DFT results

## half-Heusler TiNiSi, at 15 GPa
r²SCAN results
average volume per atom: 13.2 Å3/atom
experiment: TiNiSi (Pnma) at ambient pressure: volume 13.19 Å³/atom (diffraction)

## Al$_{2}$PAs (P3m1), +2.4% biaxial strain parallel to (11-20)
r²SCAN results
average volume per atom: 22.5 Å3/atom

## rocksalt CsH
GGA-PBEsol results
average volume per atom: 30.5 Å3/atom
experiment: volume 32.40 Å³/atom (diffraction)

## NiAs-type SnCu
rev-vdW-DF2 results
average volume per atom: 19.3 Å3/atom
experiment: volume 19.33 Å³/atom (diffraction)